Formula; Symmetry; System; Method; Computed band gap [eV]; measured
InBi₂Te₃SeCl; Cm, No. 8; -; DFT-HSE06; 1.2; -
Ti₂TaScP₂; I4mm, No. 107; -; DFT-HSE06; 0.0; -
CaSrBa₂S₄; P2/m, No. 10; uniaxial [100] strain of +1.5%; TPSS; 2.3; -
Sc2InAl; P4/mmm; -; vdW-DF-cx; 0.0; -
Ge₃Se₄O₂; P1, No. 1; -; mBJ; 2.2; -
AlGa₃AsN₃; Pm, No. 6; -; DFT-HSE06; 0.0; -
HfTe₂; R3̄m, No. 166; -; HSE06+D3(BJ); 0.0; -
GaAgSe₂; P4̄m2, No. 115; -; r2SCAN0; 1.8; GaAgSe2 (I-42d): band gap 1.83 eV (polycrystal, 10 K, photoluminescence)
BaAl2S4; I422; -; DFT-HSE06; 4.8; BaAl2S4 (cubic, Pa-3): band gap 4.1 eV
Cu₂AgPS₄; Pmn2₁, No. 31; uniaxial [010] strain of +0.8%; DFT-HSE06; 2.4; -
half-Heusler ScPtSb; F-43m; -3% biaxial strain in the (110) plane, other dimensions held; SCAN+rVV10; 0.8; -
LiSn; P2/m; -; DFT-HSE06; 0.0; band gap 0 eV (metallic, no gap)
RhZr₂Y; P4mm, No. 99; -; DFT (LDA); 0.0; -
SnSrLi₂Se₄; I4̄2m, No. 121; -; WC; 1.6; -
Al₂GaN₃; P3m1, No. 156; uniaxial [0001] strain of -2%; DFT-PBEsol; 3.0; Al2GaN3 (alloy, P63mc): band gap 4.87 eV (film, optical transmittance and reflectance)
TaLa₃O₇; C222₁, No. 20; -; DFT-PBEsol; 3.6; TaLa3O7 (orthorhombic weberite, Cmcm): band gap 4.6 eV
Al₃GaIn₂Sb₆; C222, No. 21; -; GW (G0W0 from r2SCAN); 1.2; -
Al₉MoNb₂; Fmmm, No. 69; -; BLYP; 0.0; -
MgHgTe2; P-4m2; -; revPBE0; 2.1; -
CoPSe; P2₁3, No. 198; using the RhPSe cell parameters; DFT-HSE06; 1.6; -
Cu₂MnSiS₄; Pmn2₁, No. 31; -; r2SCAN+rVV10; 1.3; -
LiTi₂; I4/mmm, No. 139; using the Ti₂Ag cell parameters; DFT (LDA); 0.0; -
γ-TaNO; -; -; DFT-HSE06; 3.3; band gap 2.03 eV (powder, optical)
Zn₂SeSF₂; P1, No. 1; -; HISS; 3.6; -